First-principles data

MnAuZn2 (P4/mmm), (110) surface, 5.9 Å film
functional: GGA-PBEsol
work function φ: 4.59 eV

Bi2 Se3 (Pnma), (001)-oriented surface, slab thickness = 11.4 Å
functional: GGA-PBEsol
calculated Eg: 1.09 eV
measured: bulk Bi2 Se3 (trigonal layered, R-3m): band gap 0.2 eV (optical measurement)

alpha-quartz SiO2 (P3221), (0001) surface, 9.2 Å film
functional: HSE06@PBE
calculated Eg^dir: 5.537 eV
measured: bulk SiO2 (P42/mnm): optical gap 8.75 eV (single crystal, 290 K, optical absorption threshold)

K1 La1 O6 Ti1 Zr1 (I-4)
functional: HSE06
remark: doubtful: it includes the strain energy of another functional's geometry
alloy formation enthalpy from the I-42m parent compounds KLaZr2O6 and KLaTi2O6: 9.535 meV/atom

CdI2-type HfS2, Cl substitutional on S, site fraction 1/18
functional: SevenNet-0+D3(BJ) (machine-learned potential)
substitution energy E_sub: -0.65 eV

rutile HfO2, (001)-oriented surface, slab thickness = 8.0 Å
functional: HSE06@PBE
electron affinity: 1.61 eV
measured: HfO2 (phase not stated): electron affinity 2.7 eV

Al2 In1 N4 Sc1 (P3m1), (11-20)-oriented surface, slab thickness = 8.3 Å
functional: HSE06
electron affinity: 2.86 eV

PdNi (C2/m), (100) surface, 8.7 Å film
functional: GGA-PBE
calculated Eg: 0.00 eV

Pb4S3Se (R-3m)
functional: GGA-PBE
calculated Eg: 0.28 eV

lanarkite (Pb2SO5)
functional: PW91
formation energy from the elements: -1.30 eV per atom
measured: formation enthalpy -1182 kJ/mol (298 K)

Cu1 Ti1 W1 (P3m1), neutral antisite Cu on the W sublattice, supercell of 27 atoms
functional: r²SCAN
near-Fermi-level density of states (DOS, window half-width ≈ 0.4 eV): 1.018 states/eV per atom

N3 Ta1 Ti1 W1 (P3m1), neutral antisite W on the Ti sublattice, vs. pure elements, 24 atoms/cell
functional: LAK
remark: doubtful: it includes the strain energy of another functional's geometry
formation enthalpy: 2.76 eV

HfSSe (P3m1), sheet, 1 layer
functional: GGA-PBE
remark: doubtful: it includes the strain energy of another functional's geometry
cleaving energy: -0.02 J m-2

Cd1 Hg1 Se1 Te1 (R3m), (11-20)-oriented surface, slab thickness = 4.5 Å
functional: HSEsol
calculated Eg^dir: 2.342 eV

MoNiP2 (P-3m1), neutral Ni-on-Mo antisite, under +0.8% of biaxial strain in the (0001) plane (on the ordered crystal's own axes), 36-atom cell, from the pure elements
functional: SevenNet-l3i5 (machine-learned potential)
formation enthalpy: 0.15 eV

B2 Co2 Fe1 Ni1 (Fmm2)
functional: BLYP
near-Fermi-level density of states (DOS, window half-width ≈ 0.2 eV): 0.997 states/eV per atom
spin polarisation in the vicinity of the Fermi level: -48.47 %
largest local spin magnetic moment μ_spin: 2.016 μ_B

Mo3 Nb1 Ta1 Ti1 (Cmm2), (010)-oriented surface, slab thickness = 4.5 Å
functional: PET-OMat-S (machine-learned potential)
surface energy per unit area: 2.28 J m-2

Al1 Ga1 P1 Sb1 (P3m1), (11-20)-oriented surface, slab thickness = 4.1 Å
functional: LDA
ionisation energy: 5.65 eV

InGaAlAs3, (100) film, about 8 Å thick ({100} on the underlying tetragonal axes), with P for the outermost As
functional: GGA-PBEsol
mean distance to the closest neighbouring atom: 2.416 Å
thickness excluding van der Waals radii: 6.479 Å
first-neighbor distance from a substitutional site to the film's host atoms: 2.353 Å

Li2 Mg1 Pb1 (P6_3/mmc), (0001)-oriented surface, slab thickness = 4.3 Å
functional: HSEsol
ionisation energy: 3.06 eV

TiNb3Ru6Al2 (P-3m1)
functional: PET-OMat-S (machine-learned potential)
remark: without LO-TO splitting
highest optical phonon frequency at Γ: 299 1/cm

In1 N4 Sc3 (R-3m)
functional: GGA-PBEsol
volume: 11.5 Å³ per atom

SnSi3C4 (P-43m), neutral Sn vacancy, 64-atom cell, from the pure elements
functional: LDA
formation enthalpy: 5.71 eV

O4 Si1 Ti1 (C2), +0.5% biaxial epitaxial strain on (110), i.e. {100} referred to the cubic parent cell
functional: GGA-PBE
a-axis lattice constant: 7.891 Å
unit cell dimension b: 7.991 Å
lattice parameter c: 5.615 Å